cubic CaZrO3 (Pm-3m)
functional: MS2
cell volume per atom: 13.9 Å³ per atom
experiment: volume 12.99 Å³/atom (diffraction)

wulfenite (PbMoO4) (I41/a)
functional: HSE06
cell volume per atom: 15.1 Å³ per atom
experiment: volume 14.88 Å³/atom (diffraction)

D8₈ Mn5Si3
functional: AM05
cell volume per atom: 10.9 Å³ per atom
experiment: volume 12.44 Å³/atom (diffraction)

trigonal lithium hexafluorozirconate
functional: vdW-DF-cx
cell volume per atom: 11.3 Å³ per atom
experiment: volume 11.09 Å³/atom (diffraction)

hexagonal YMO (P6_3cm)
functional: HSE06+D3
cell volume per atom: 12.1 Å³ per atom
experiment: volume 12.49 Å³/atom (diffraction)

tetragonal Cs2Hg6S7 (P4_2nm)
functional: rev-vdW-DF2
cell volume per atom: 27.8 Å³ per atom
experiment: volume 27.62 Å³/atom (215 K, diffraction)

Ta4AlC3 MAX phase
functional: OFR2
cell volume per atom: 12.7 Å³ per atom
experiment: volume 12.64 Å³/atom (293 K, diffraction)

chalcopyrite copper gallium selenide
functional: BEEF-vdW
cell volume per atom: 23.3 Å³ per atom
experiment: volume 21.76 Å³/atom (293 K, diffraction)

tetragonal La3Si2 (P4/mbm)
functional: r2SCAN
cell volume per atom: 28.3 Å³ per atom

tetragonal RhGa3 (P4_2/mnm)
functional: r2SCAN
cell volume per atom: 17.3 Å³ per atom
experiment: RhGa3 (Cmc21): volume 15.56 Å³/atom (diffraction)

cubic TiFe (Pm-3m)
functional: LDA
cell volume per atom: 12.0 Å³ per atom
experiment: volume 13.18 Å³/atom (diffraction)

rock-salt silver(I) chloride
functional: BEEF-vdW
cell volume per atom: 23.2 Å³ per atom
experiment: volume 21.33 Å³/atom (diffraction)